With SevenNet-0 (machine-learned potential), we obtain for ordered SrZr0.5Hf0.5S3 (P-3m1, no. 164) an elastic stiffness constant C11 of 56.26 GPa, an elastic stiffness constant C12 of 31.89 GPa, an elastic stiffness constant C13 of 11.85 GPa, an elastic stiffness constant C33 of 101.6 GPa and an elastic stiffness constant C44 of -71.19 GPa.
Calculations on ordered Ga0.75Al0.25P0.25As0.75 (Cm, no. 8) with PBE+D3(BJ) (remark: doubtful: it includes the strain energy of another functional's geometry) yield an enthalpy of formation of -0.35 eV/atom.
Calculations on In2Al3BN6 (Cm, no. 8) with r²SCAN yield a volume per atom of 11.1 A^3/atom.
With GGA-PBE, we obtain for tetratin triphosphide (Sn4P3) (R-3m, no. 166) (+1.5% uniaxial strain along [11-20]) a volume per atom of 24.1 A^3/atom.
With GW (G0W0 from PBE), we obtain for PbFCl-type BaFBr a computed smallest direct gap of 7.288 eV. In the lab, BaFBr (P4/nmm) shows a band gap of 8.3 eV (excitation spectrum threshold).
With GGA-PBEsol, we obtain for TiPtSi (Pnma) a lowest zone-center optical phonon frequency (negative if imaginary) of 77.85 cm⁻¹.
With PET-OMAD-S (machine-learned potential), we obtain for PdAg3Sn4 (P2/m, no. 10) a lowest zone-center optical phonon frequency (negative if imaginary) of 29.24 cm⁻¹.
With PBEsol+D3(BJ), we obtain for trigonal tellurium (+1% biaxial strain in the (0001) plane) a lowest zone-center optical phonon frequency (negative if imaginary) of 80.93 cm⁻¹.
Calculations on CaCdAsBr (Pmm2, no. 25) with GGA-PBE yield a first-shell Cd bond distance (max.) of 2.567 Å.
With GGA-PBEsol, we obtain for LiC (Immm, no. 71) (+4.5% biaxial strain in the (001) plane, other dimensions held) a nearest-neighbor distance averaged over all atoms of 1.773 Å.
With GGA-PBE, we obtain for TaNbO5 (Pm, no. 6) (-0.75% uniaxial strain along [001]) (remark: doubtful) an electron band mass of 0.62 m0.
Calculations on YLuO3 (Pm-3m) with r²SCAN yield a volume per atom of 14.6 A^3/atom.
With LDA, we obtain for wurtzite lithium bromide a mean electronic dielectric constant ε_∞ of 2.865, a static refractive index n(0) averaged over directions of 1.693 and a signed birefringence (n_ε − n_ω) of 0.013. Experimentally, LiBr (Fm-3m) has an electronic permittivity of 3.2 (table mostly at 300 K). Experimentally, LiBr (rocksalt, Fm-3m) has a refractive index of 1.78 (single crystal).
Calculations on ordered WS0.75Se1.25 (P3m1, no. 156) (+2% biaxial strain in the (0001) plane, other dimensions held) with GFN1-xTB (tight binding) yield a hole effective mass (harmonic mean over directions) of 0.680 m0, an elastic strain energy of 9.529 meV/atom and a mean in-plane stress (negative in compression) of 4.068 GPa.
Calculations on ordered Sn0.5Ge0.5 (P2/c, no. 13) with GFN1-xTB (tight binding) yield a volume per atom of 20.3 A^3/atom.
With SCAN, we obtain for SrZrN2 (R-3m, no. 166) (-1.6% biaxial strain in the (0001) plane) a computed E_g of 0.42 eV.
With vdW-DF-cx, we obtain for Li2PbSn (P4/mmm, no. 123) (-3% uniaxial strain along [110]) a uniaxial stress (+ tensile, − compressive) of -1.285 GPa.
With PBE+D3(BJ), we obtain for ordered Sn0.5GeSi1.5N4 (C2, no. 5) (remark: doubtful: it includes the strain energy of another functional's geometry) an enthalpy of formation of -0.55 eV/atom.
Calculations on CdMnTe2 (Cm, no. 8) (+3% uniaxial strain along [100]) with GGA-PBEsol (remark: doubtful) yield a hole effective mass (harmonic mean over directions) of 0.468 m0.
Calculations on L12 Pd3Fe with LDA yield a total magnetic moment per atom of 1.03 μ_B/atom. When Pd3Fe (Pm-3m) is measured, the saturation moment per atom is 1 μB (Cu3Au type, approximate value).
Calculations on Gd2SeP (R-3m, no. 166) (+1% biaxial strain in the (0001) plane) with GGA-PBE yield a computed E_g of 0.00 eV.
Calculations on Al3B3N5P (Cm, no. 8) with GGA-PBEsol yield a computed E_g of 1.01 eV.
Calculations on BaSnTi2O6 (Amm2) with SevenNet-0 (machine-learned potential) yield an enthalpy of formation of -2.73 eV/atom.
Calculations on Ba2MgF6 (P-3m1) with SevenNet-0 (machine-learned potential) yield a volume per atom of 17.3 A^3/atom.
With GGA-PBEsol, we obtain for Co8Si3Ge (Pm) (spins alternating (010) planes) a theoretical density of 8.322 g/cc and a nearest-neighbor distance averaged over all atoms of 2.294 Å.
With GGA-PBEsol, we obtain for Be4CuZn (F-43m, no. 216) a DOS within ~0.2 eV of E_F of 0.153 states/eV per atom.
Calculations on Sn2SbTaO6 (I4/m) with GGA-PBE (remark: without LO-TO splitting) yield a highest-frequency Γ mode without LO–TO splitting of 730 cm⁻¹.
With LDA, we obtain for V2S5 (Cmmm) (at 0.5 GPa) (remark: doubtful) a DOS within ~0.2 eV of E_F of 0.727 states/eV per atom and a spin polarization near the Fermi level of 0.88 %.
Calculations on ordered KSn0.5Ge0.5Cl3 (Pm, no. 6) with LDA yield a computed smallest direct gap of 2.650 eV.
With GGA-PBEsol, we obtain for ordered Cd0.5Zn0.5Se (P-4m2, no. 115) a unit cell dimension a of 4.119 Å, a length of lattice vector c of 5.905 Å, a theoretical density of 5.565 g/cc and a nearest-neighbor distance averaged over all atoms of 2.497 Å.
Calculations on hexagonal Rb3Sb (P63/mmc) (-4.5% uniaxial strain along [1-100]) with PBE0@PBE yield a computed E_g of 1.24 eV. Experiment gives Rb3Sb (cubic) a band gap of 1.0 eV (p-type photocathode).
Calculations on Hf2P3I3 (Pm, no. 6) with SCAN yield a computed smallest direct gap of 0.503 eV.